When PtIn2Te5 (R-3m) is calculated with r²SCAN+rVV10, the ρ is 7.83 g/cm^3, the decomposition energy ΔE_d (compound minus competing phases) is 34 meV atom⁻¹, the E_coh is 3.38 eV/atom and the total density of states (TDOS) at E_F is 0.25 per eV per atom.
We ran r²SCAN on MoN3Y2 (No. 15) and found that its enthalpy of formation is -1.3 eV/atom.
Experiment gives CuO3Si (dehydrated dioptase, R-3) a band gap of 3.52 eV (powder, 300 K, UV-VIS reflectance). When CuO3Si (No. 62) is calculated with HSE06, the computed electronic band gap is 3.9 eV.
When AlIn5O4 (No. 166) is calculated with r²SCAN, the enthalpy of formation is -1.6 eV/atom.
When vacancy-ordered double perovskite Cs2SnCl6 (Fm-3m) is calculated with r²SCAN, the modulus of elasticity in shear is 7 GPa and the modulus of elasticity in tension is 17 GPa.
We ran r²SCAN+rVV10 on InMo3O8Y (No. 166) and found that its net magnetization is 0.0 μB per atom.
When C2CaO6Sn (No. 2) is calculated with r²SCAN, the ρ is 3.54 g/cm^3, the decomposition energy ΔE_d (compound minus competing phases) is 100 meV atom⁻¹ and the E_coh is 5.64 eV/atom.
We ran r²SCAN on O5Ru2 (No. 65) and found that its net magnetization is 0.0 μB per atom.
We ran r²SCAN on Mn3O5Y (No. 194) and found that its net magnetization is 0.0 μB per atom.
We ran r²SCAN on Ni8Pd (411) (No. 139) and found that its surface energy γ is 2.2 J m⁻².
We ran r²SCAN on B2Ga3Nb (No. 2) and found that its enthalpy of formation is -0.3 eV/atom.
When Ba2CuTaTe5 (No. 6) is calculated with r²SCAN, the atomic volume is 35 Å3/atom.